{"compound": "RbGeSbBr6", "space_group": "P312", "method": "sX-LDA", "computed smallest direct gap [eV]": 3.095}
{"compound": "Zn3S2Se", "space_group": "Cmc21", "system": "(110) surface, 3.8 Å film", "method": "hybrid DFT (HSE06)", "computed smallest direct gap [eV]": 4.092}
{"compound": "Pb5S3Se2", "space_group": "C2/m", "method": "EV93", "computed smallest direct gap [eV]": 0.864}
{"compound": "HgZnSe2", "system": "(100) slab, about 11 Å thick ({10-10} on the underlying hexagonal axes), with S for the outermost Se", "method": "HSEsol", "computed smallest direct gap [eV]": 1.767}
{"compound": "Na2CdTiO4", "space_group": "I-4", "method": "hybrid DFT (HSE06)", "computed smallest direct gap [eV]": 4.868}
{"compound": "(010) silver thioaluminate surface", "space_group": "Pna21", "system": "7.9 Å film", "method": "HISS", "computed smallest direct gap [eV]": 3.802, "lab value": "bulk AgAlS2 (I-42d): band gap = 3.13 eV (single crystal, room-temperature gap)"}
{"compound": "(100) Tl2ZnSiTe4 surface", "space_group": "I-42m", "system": "4.2 Å film", "method": "DFT-PBEsol", "computed smallest direct gap [eV]": 0.810}
{"compound": "(111) vacancy-ordered double perovskite rubidium hexachlorohafnate surface", "system": "5.8 Å film", "method": "hybrid DFT (HSE06)", "computed smallest direct gap [eV]": 5.723}
{"compound": "(101) Cd2GeSe4 surface", "space_group": "I-42m", "system": "21.0 Å film", "method": "HISS", "computed smallest direct gap [eV]": 2.845}
{"compound": "BeZn2STe2", "space_group": "P63mc", "system": "(10-10) surface, 3.5 Å film", "method": "hybrid DFT (HSE06)", "computed smallest direct gap [eV]": 2.937}
{"compound": "(101) Sr3Ga2O6 surface", "space_group": "I4/mmm", "system": "7.6 Å film", "method": "DFT-PBEsol", "computed smallest direct gap [eV]": 1.996}
{"compound": "(100) Mg2Cd2ZnS5 surface", "space_group": "Imm2", "system": "6.0 Å film", "method": "HSE12s+SOC", "computed smallest direct gap [eV]": 3.204}
{"compound": "(110) ZB indium monophosphide surface", "system": "10.4 Å film", "method": "hybrid DFT (HSE06)", "computed smallest direct gap [eV]": 1.828, "lab value": "bulk InP (F-43m): band gap = 1.34 eV (298 K)"}
{"compound": "WMoS2Se2", "space_group": "C2/m", "system": "2D sheet, 1 layer", "method": "HSEsol", "computed smallest direct gap [eV]": 2.177, "lab value": "WMoS2Se2 (alloy, P63/mmc): optical gap = 1.74 eV (nanostructure, UV-Vis absorbance)"}
{"compound": "arsenopyrite-type RhP2", "space_group": "P21/c", "system": "(100) surface, 15.8 Å film", "method": "SCAN+rVV10", "computed smallest direct gap [eV]": 0.346}
{"compound": "(010) lithium aluminum diselenide surface", "space_group": "Pna21", "system": "8.3 Å film", "method": "revTPSS", "computed smallest direct gap [eV]": 3.236, "lab value": "bulk LiAlSe2 (Pna21): band gap = 3.6 eV (powder, optical band gap)"}